ScAl3N4 (space group Pm-3m) was studied in GW (G0W0 from PBE), where its calculated minimum direct band gap equals 3.586 eV.
ordered TlGaSe0.5Te1.5 (space group Fmm2) (ε_[100] = -0.75%, uniaxial) was studied in optB86b-vdW, where its calculated minimum direct band gap equals 0.293 eV.
Within SCAN, SnSSe (space group P63mc) is found to have a calculated minimum direct band gap of 1.159 eV.
Within DFT-PBE, ordered AlAs0.5P0.5 (space group P-4m2) (+3% uniaxial deformation along [001], cell otherwise fixed) is found to have a calculated minimum direct band gap of 1.525 eV.
Experiment gives unstrained CuGaSSe (I-42d) a band gap of 2.08 eV (experimental value quoted from Samanta). Within HSE06+D3(BJ)-ATM, CuGaSSe (space group Cc) (+1.5% equibiaxial strain in (001), other strain components zero) is found to have a calculated minimum direct band gap of 1.397 eV.
Within HSE06@PBE, SnSe2O6 (space group Pa-3) is found to have a calculated minimum direct band gap of 4.737 eV.
Experimentally, ZnS (F-43m) has a band gap of 3.8 eV (zincblende, direct). Within MS2, zinc blende ZnS (space group F-43m) is found to have a calculated minimum direct band gap of 2.499 eV.
AgNaHI (space group P4mm) (cell parameters taken from KNaHI) was studied in revPBE, where its calculated minimum direct band gap equals 1.789 eV.